Computed values

compound  symmetry  case  method  remark  result  experiment
MnPt<sub>3</sub>Ni<sub>4</sub>  P4/mmm  (001) in-plane biaxial strain of +1%  LDA  not the ground state  net magnetic moment μ 0.59 Bohr magnetons per atom  -
NbRe2S4Se2  P3m1  -  r2SCAN+D3(BJ)  -  electronic density of states near the Fermi level (within about 0.2 eV) 0.677 states/eV per atom  -
Ti<sub>2</sub>PdNi<sub>3</sub>Al<sub>2</sub>  P3m1  -  PET-OMat-S (machine-learned potential)  -  E<sub>f</sub> -0.59 eV per atom  -
Y<sub>3</sub>Hg<sub>4</sub>Al<sub>2</sub>  C2/m  -  r2SCAN  -  mean distance between the mercury site and the 3 closest atoms 2.776 angstrom  -
HfFe<sub>4</sub>Cu  F-43m  -  PBEsol  -  net magnetic moment μ 0.99 Bohr magnetons per atom  -
Heusler MnCo<sub>2</sub>Ge  -  (111)-plane biaxial strain: +2%, cell clamped out of plane  HSE06  -  calculated electronic band gap 0.00 eV  unstrained MnCo2Ge (L21 Heusler, Fm-3m): band gap = 0 eV (metallic, no gap)
Fe<sub>5</sub>Ni<sub>4</sub>Si<sub>3</sub>  C2/m  -  HSE06  -  net magnetic moment μ 1.24 Bohr magnetons per atom  -
ScIr<sub>2</sub>Cd  Fm-3m  -  r2SCAN+SOC  -  electronic density of states near the Fermi level (within about 0.2 eV) 0.493 states/eV per atom  -
MoAg7  I4/mmm  -  LDA  not the ground state  calculated electronic band gap 0.00 eV  -
molybdenum tetrabromide (MoBr<sub>4</sub>)  C2/m  +0.8% strain applied along the [001] axis  rVV10  -  maximum local spin moment 0.757 μ_B; E(ε) − E(0) 0.085 meV per atom; uniaxial stress σ (positive in tension) 0.123 GPa  -
CoAg  R-3m  at 8 GPa  LDA  -  net magnetic moment μ 0.79 Bohr magnetons per atom  -
C<sub>4</sub>H<sub>6</sub>N<sub>2</sub>Te<sub>2</sub>Ge  Pmmn  at p = 1 GPa  HSE06+D3(BJ)  -  calculated minimum vertical band gap 3.207 eV  -
Tl<sub>2</sub>Te<sub>5</sub>  C2/c  -  LDA  -  electronic density of states near the Fermi level (within about 0.4 eV) 0.432 states/eV per atom  -
Ge<sub>3</sub>Si<sub>2</sub>C  P3m1  -  r2SCAN  -  lattice constant a 3.693 angstrom; c-axis lattice parameter 18.49 angstrom; mass density 4.351 g/cc; average nearest-neighbor distance 2.189 angstrom; smallest first-neighbour distance of germanium 2.021 angstrom; longest center-to-vertex distance in the Ge coordination polyhedron 2.458 angstrom  -
Li3MgRu4Zn4  Cm  -  PBEsol  -  volume 13.3 Å3/atom  -
indium disilicate (In<sub>2</sub>Si<sub>2</sub>O<sub>7</sub>)  P2<sub>1</sub>/c  -  r2SCAN  -  calculated electronic band gap 3.57 eV  -